First-principles data

## Ru₃W₂ (space group R3̄m)
PET-OMat-S (machine-learned potential) results
mean atomic volume: 15 Å^3/atom

## VSe₂, two-dimensional (2D) nanosheet, biaxial strain ε∥ = +2%
PBEsol results
lowest zone-center optical phonon frequency (negative if imaginary): 118.3 cm-1

## Al₂GaIn₂N₅ (space group R3m)
r2SCAN results
calculated Eg: 1.1 eV

## SnPb₂S₄ (space group Ama2)
AM05 results
formation energy from the elements: -0.4 eV/atom

## Sb₂SeTe₂, two-dimensional (2D) nanosheet, uniaxial strain εxx = +0.75%, x ∥ shortest lattice vector
WC results
orientationally averaged effective hole mass (harmonic average): 0.565 mₑ

## In2GaAlSe6 (space group R3)
PBEsol results
calculated density: 5.774 g/cm³
average nearest-neighbor distance: 2.558 Å
lattice parameter a: 6.677 Å
lattice parameter c: 17.88 Å
mean distance d_avg of the 4 nearest atoms from the Se site: 2.673 Å

## GeTi₂O₆ (space group C222)
PBE results
formation energy from the elements: -2.5 eV/atom

## ZrSSe, sheet, +2% biaxial strain in its plane
SevenNet-0 (machine-learned potential) results
energy relative to the unstrained structure: 6.847 meV atom⁻¹
average in-plane stress σ2D (+ tensile, − compressive): 1.311 N/m

## ZrHfPb₂O₆ (space group Fm3̄m), using the Pb₂HfTiO₆ cell parameters
PBEsol results
electron effective mass: 0.25 mₑ

## 1T-SnSe2 (space group P-3m1), +2% biaxial strain in the (0001) plane
vdW-DF results
remark: without LO-TO splitting
top zone-centre optical mode: 215 cm-1

## Na6ZnSb2 (space group C2/m)
PET-MAD-S 1.6 (machine-learned potential) results
mean atomic volume: 28 Å^3/atom

## Ga₂MgSiO₆ (space group P6̄m2), at a pressure of 3 GPa
PBE results
volumetric strain: -2.372 %

## CrFeO₄, two-dimensional (2D) nanosheet, uniaxial strain of -3% in the sheet plane, transverse to the shortest primitive vector
PBEsol results
in-plane strain perpendicular to the loading direction: 1.691 %

## SiGeO4 (space group Cmmm)
TPSS results
mean atomic volume: 9 Å^3/atom

## Mo₂TiTe₆, two-dimensional (2D) nanosheet
PBE results
remark: doubtful
electron work function: 4.6 eV

## TiO₂(B) (space group C2/m)
GFN1-xTB (tight binding) results
remark: doubtful
electron effective mass: 2.45 mₑ
measured: TiO2 (anatase, I41/amd): electron mass 1 m_e (smallest effective mass, slightly oxygen-deficient)

## NbTaK₂O₆ (space group P4/mmm)
PBEsol results
remark: doubtful
electron effective mass: 0.40 mₑ

## FeMn₂Sb (space group F4̄3m)
PBEsol results
remark: doubtful
formation energy from the elements: 0.1 eV/atom

## TiNbN2 (space group P-6m2)
PBEsol results
mean atomic volume: 10 Å^3/atom

## AuScGe (space group P4/nmm)
PBE results
mean atomic volume: 22 Å^3/atom
measured: AuScGe (P63mc): volume 18.34 Å³/atom (diffraction)

## Pd₆Ge₂Si (space group P6̄)
PBEsol results
calculated density: 10.34 g/cm³
average nearest-neighbor distance: 2.477 Å
lattice parameter a: 6.603 Å
lattice parameter c: 3.454 Å
avg. 1NN shell distance (Pd site): 2.736 Å

## SnTiCa₂O₆ (space group P4mm)
PBEsol results
calculated Eg: 2.1 eV

## TiHfSr₂O₆ (space group Pmm2)
PBEsol results
remark: doubtful
orientationally averaged effective hole mass (harmonic average): 1.305 mₑ

## Rb6TlAlO6 (space group Cm)
LDA results
remark: doubtful: it includes the strain energy of another functional's geometry
formation energy from the elements: -1.7 eV/atom

## Al₂GaEu₃Si₃ (space group P6₃/mmc)
PBE+U results
net magnetization: 2.4 μB per atom

## CoNi3Si8 (space group Pmmm), +2% biaxial strain in the (001) plane
PBE results
DOS near EF (about ±0.4 eV): 0.237 states/eV per atom
energy relative to the unstrained structure: 8.614 meV atom⁻¹
avg. in-plane stress (+ = tension): 5.245 GPa

## SnPtSe4, sheet, -1% biaxial strain in its plane
LDA results
ionization energy: 5.6 eV

## Al₂GaAs₃ (space group I4̄m2), +1% [001] uniaxial strain
HSE06@PBE results
calculated Eg: 2.0 eV

## NbFePb₂O₆ (space group Amm2)
rSCAN results
net magnetization: 0.5 μB per atom

## K2SeO (space group P63mc), +0.8% uniaxial strain along [0001]
PBE0@PBE results
calculated Eg: 2.9 eV

## Al₉WTaTi (space group Fmm2)
WC results
calculated Eg: 0.0 eV

## Cu₆SbAsS₈ (space group Pm), biaxial ε∥ = -1.2%, (100) plane
PBE results
mean atomic volume: 19 Å^3/atom